Calculated properties

compound  symmetry  case  method  average volume per atom [A^3/atom]  experiment
Mg2Si  Fm-3m  -  mBEEF  20.8  volume 21.22 Å³/atom (diffraction)
InTiZnGa  No. 47  -  r²SCAN  16.7  -
Co₂N  No. 58  (001) in-plane biaxial strain of +0.8%  r²SCAN  9.0  unstrained Co2N (Pnnm): volume 9.52 Å³/atom (diffraction)
ZrSiO₄  No. 141  (110) in-plane biaxial strain of +1%  PBEsol  11.0  unstrained ZrSiO4 (I41/amd): volume 10.99 Å³/atom (diffraction)